When L12 Ni₃Sn [No. 221] is calculated with SevenNet-l3i5 (machine-learned potential), the atomic volume is 12.9 Å³/atom. Measurements on it find a volume of 13.03 Å³/atom (diffraction). When YAuOS [Cmme] (+2% biaxial strain in the (001) plane, other dimensions held) is calculated with r2SCAN, the computed minimum vertical band gap is 0.908 eV.